Computed values

1. ScTiB₄ [P6/mmm]: r2SCAN V/N 9.2 A^3/atom
2. Cd₁₆FeSi₁₅N₃₂ [P1]: r2SCAN crystallographic density D_x 5.92 g/cm3, energy relative to competing phases 49 meV per atom, atomization energy per atom 4.49 eV atom⁻¹
3. Ti₇Sn₄ [Pm]: r2SCAN V/N 19.5 A^3/atom
4. U₂NiSb₄ [P4̄m2]: r2SCAN calculated E_gap 0.00 eV
5. ZnGeTeO₆ [P3̄1c]: HSE06 calculated smallest direct band-gap energy E_g,dir 2.26 eV, calculated band gap in the presence of spin-orbit coupling 2.26 eV, crystallographic density D_x 6.69 g/cm3, energy relative to competing phases 114 meV per atom
6. Mg₁₄CdZnO₁₆ [P4/mmm]: r2SCAN net magnetic moment μ 0.00 μB/atom
7. Er₂Ni₁₂Ge₇ [P6̄]: r2SCAN (remark: 4f levels left out) calculated E_gap 0.00 eV
8. Pr₃HoO₆ [R3̄]: HSE06 (remark: 4f levels left out) calculated smallest direct band-gap energy E_g,dir 5.46 eV, calculated band gap in the presence of spin-orbit coupling 5.40 eV
9. LaCu₄Al₆ [Pbam]: r2SCAN formation energy -0.26 eV atom⁻¹
10. HgAs₂ [I4₁22], (110) face: r2SCAN+D4 γ_surf 0.42 J/m2
11. CuPt-ordered GaAlAs₂: r2SCAN+rVV10 calculated smallest direct band-gap energy E_g,dir 1.35 eV
12. Ca₂TiO₄ [I4/mmm]: an optimally tuned hybrid (PBE-based) excess of the minimum direct energy gap over E_g as predicted by the optimally tuned hybrid 0.31 eV, short-range HFX fraction α_SR (tuned) 23.9 %, ⟨r²⟩ − ⟨r⟩² of the Wannier function used for tuning 1.21 Å²
13. Ag₂MoO₄ [Fd3̄m]: HSE06 calculated E_gap 3.65 eV [experimental value: optical gap = 3.38 eV (the highest of five samples, the lowest being 3.30 eV, at an unstated temperature, by diffuse reflectance, on a powder)]
14. Li₂O [Fm3̄m], (111) face: RPBE E_ad of C using RPBE 5.05 eV
15. La₂TiN₃ [C2/c]: r2SCAN Wulff shape elongation 1.07, flatness of the equilibrium crystal shape 1.1, fractional area of the dominant set of symmetry-equivalent faces on the Wulff polyhedron 21 %, weighted surface energy γ̄ (Wulff shape) 1.083 J/m2, E_f of a 5 nm nanoparticle -1.506 eV atom⁻¹, ECS sphericity 0.93
16. chalcopyrite-type CuPN₂: r2SCAN crystallographic density D_x 5.32 g/cm3, energy relative to competing phases 16 meV per atom, atomization energy per atom 4.48 eV atom⁻¹
17. AuInSe₂ [I4̄2d]: r2SCAN+rVV10 net magnetic moment μ 0.00 μB/atom
18. GdMg₂Ir [Cmcm]: r2SCAN V/N 21.6 A^3/atom
19. CaHf₁₅O₃₁ [P1]: r2SCAN shear modulus 94 GPa, modulus of elasticity 245 GPa
20. BaPr₂PdO₅ [P4/mbm]: HSE06 (remark: without spin-orbit coupling) minimum direct CB1–CB2 splitting near the CBM (HSE06, up to 5 eV) 0.00 eV
21. Zr₂GaN [P6₃/mmc], (101̄0) face: r2SCAN r²SCAN adsorption energy E_ads of molecularly adsorbed CO₂ -2.29 eV
22. Cd₂SiO₄ [Fddd]: r2SCAN crystallographic density D_x 6.01 g/cm3, energy relative to competing phases -13 meV per atom, atomization energy per atom 4.65 eV atom⁻¹
23. Rh₂Pt₇ [P3̄1m]: r2SCAN formation energy -0.01 eV atom⁻¹
24. Ba2CaO3 [P-3m1], (10-12) surface: r2SCAN+rVV10 χ (semilocal DFT) 0.99 eV, E_vac − E_VBM (semilocal DFT) 3.63 eV
25. Cd2SnSiP4 [I-4]: HSE06 valence band complexity factor N_v*K* from HSE06 1.7, HSE06 hole effective mass along the lightest direction 0.49 m_e, HSE06 hole effective mass along the heaviest direction 0.67 m_e, HSE06 minimum direct VB1–VB2 splitting near the VBM 0.04 eV, assured HSE06 complexity factor for holes 1.7, assured hole DOS mass m_dh calculated with the HSE06 hybrid functional 0.84 m_e
26. AgIn₂SbTe₂ [I4̄m2]: r2SCAN, harmonic r2SCAN frequency of the lowest optical mode at Γ (negative values denote imaginary frequencies) 30 cm⁻¹, largest vibrational wavenumber at the Brillouin-zone centre (r2SCAN, LO shift omitted) 177 cm⁻¹, minimum r2SCAN phonon frequency at cell-doubling zone-boundary points (negative if imaginary) 24 cm⁻¹, largest-magnitude imaginary frequency in the r2SCAN phonon spectrum (shown as negative, 0 if none) 0 cm⁻¹, max. phonon freq. (r2SCAN) 187 cm⁻¹, average phonon frequency ⟨ω⟩ calculated with r2SCAN 105 cm⁻¹
27. BeCdSi₂As₄ [I4̄]: r2SCAN formation energy -0.21 eV atom⁻¹
28. GaZr₆N₄ [Cmcm]: r2SCAN E_surf for the lowest-energy termination of the most easily formed face in the N-rich limit 1.59 J/m2, work function Φ for the most stable facet and termination at the N-rich limit 3.21 eV
29. Sm₃Pt₈Ge₃ [C2/m]: r2SCAN V/N 18.6 A^3/atom
30. Ga₄As₃N [P4̄3m]: r2SCAN formation energy E_f of the most favorable swap defect between two different elements 2.47 eV
31. Bi₂WO₆ [C2/m]: an optimally tuned hybrid (PBE-based) short-range HFX fraction α_SR (tuned) 17.4 %, ⟨r²⟩ − ⟨r⟩² of the Wannier function used for tuning 2.05 Å²
32. Ba6Ge2O [P21/c]: r2SCAN saturation magnetic polarisation J_s 0.00 T